{"formula": "ordered Cd₀.₂Mg₀.₈Se", "sg": "I4̄m2", "xc": "PW91", "remark": "doubtful: it includes the strain energy of another functional's geometry", "E_form [eV atom⁻¹]": -1.16}
{"formula": "Ba₂O₆SbTa", "sg": "Fm3̄m", "xc": "DFT (LDA)", "E_form [eV atom⁻¹]": -2.90}
{"formula": "intermetallic Mn₆GaBi", "sg": "P6̄m2", "xc": "DFT (LDA)", "remark": "doubtful", "E_form [eV atom⁻¹]": 0.30}
{"formula": "CN₃Sc₄", "sg": "Pm3̄m", "xc": "PET-OMat-S (machine-learned potential)", "E_form [eV atom⁻¹]": -1.51}
{"formula": "ordered HfS₁.₇₅Se₀.₂₅", "sg": "Pm", "xc": "PET-OMAD-S+D3(BJ) (machine-learned potential)", "E_form [eV atom⁻¹]": -1.66}
{"formula": "telluronevskite (Bi3TeSe2)", "sg": "P-3m1", "xc": "DFT (LDA)", "remark": "doubtful: it includes the strain energy of another functional's geometry", "E_form [eV atom⁻¹]": -0.24}
{"formula": "potassium silver vanadium selenide K₂AgVSe₄", "sg": "Fddd", "xc": "DFT-PBE", "E_form [eV atom⁻¹]": -0.93}
{"formula": "strontium mercury arsenide SrHg₂As₂", "sg": "P3̄m1", "xc": "DFT (LDA)", "E_form [eV atom⁻¹]": -0.54}
{"formula": "BaPbTi2O6", "sg": "P4/mmm", "xc": "DFT-PBEsol", "E_form [eV atom⁻¹]": -2.79}
{"formula": "intermetallic Fe₇PtPd₆", "sg": "P4/mmm", "xc": "MS2", "remark": "doubtful: it includes the strain energy of another functional's geometry", "E_form [eV atom⁻¹]": -0.12}
{"formula": "InGaP2", "sg": "P3m1", "xc": "DFT-PBE", "remark": "doubtful: it includes the strain energy of another functional's geometry", "E_form [eV atom⁻¹]": -0.28}
{"formula": "ScBiO3", "sg": "Cc", "xc": "r²SCAN+rVV10", "remark": "doubtful: it includes the strain energy of another functional's geometry", "E_form [eV atom⁻¹]": -2.65}
{"formula": "Na3NbSe4", "sg": "I-43m", "xc": "DFT-PBEsol", "remark": "doubtful: it includes the strain energy of another functional's geometry", "E_form [eV atom⁻¹]": -0.92}
{"formula": "C₄MoSi₃", "sg": "P3m1", "xc": "DFT-PBEsol", "E_form [eV atom⁻¹]": 0.04}
{"formula": "vanadium dioxide (VO₂)", "sg": "I4/mmm", "xc": "MS2", "remark": "doubtful: it includes the strain energy of another functional's geometry", "E_form [eV atom⁻¹]": -2.55, "observed": "VO2 (II): formation enthalpy = -2.49 eV/atom (298 K)"}
{"formula": "PbCaHf2O6", "sg": "P4/mmm", "xc": "MACE-MPA-0 (machine-learned potential)", "E_form [eV atom⁻¹]": -3.05}
{"formula": "strontium zirconium manganese oxide Sr₂ZrMnO₆", "sg": "P4/mmm", "xc": "DFT-PBEsol", "E_form [eV atom⁻¹]": -2.83}
{"formula": "NaMgF3", "sg": "Pnma", "xc": "PET-MAD-S 1.6 (machine-learned potential)", "E_form [eV atom⁻¹]": -3.54, "observed": "formation enthalpy = -1716 kJ/mol, or -3.557 eV/atom (298 K)"}
{"formula": "intermetallic Zn₂PtGa", "sg": "F4̄3m", "xc": "DFT-PBE", "E_form [eV atom⁻¹]": -0.24}
{"formula": "intermetallic Cr₃Pb", "sg": "Pm3̄n", "xc": "DFT-PBEsol", "remark": "doubtful", "E_form [eV atom⁻¹]": 0.63}
{"formula": "yttrium scandium indium nitride YSc₂InN₄", "sg": "Cm", "xc": "DFT-PBE", "remark": "doubtful: it includes the strain energy of another functional's geometry", "E_form [eV atom⁻¹]": -1.30}
{"formula": "copper yttrium chloride CuYCl₄", "sg": "P2/m", "xc": "PBE+D3(BJ)", "E_form [eV atom⁻¹]": -1.68}
{"formula": "Ge3S2Se", "sg": "Immm", "xc": "DFT-PBE", "remark": "doubtful: it includes the strain energy of another functional's geometry", "E_form [eV atom⁻¹]": -0.21}
{"formula": "YNi5", "sg": "P6/mmm", "xc": "rev-vdW-DF2", "remark": "doubtful: it includes the strain energy of another functional's geometry", "E_form [eV atom⁻¹]": -0.34, "observed": "formation enthalpy = -204 kJ/mol (298 K, aluminium solution calorimetry)"}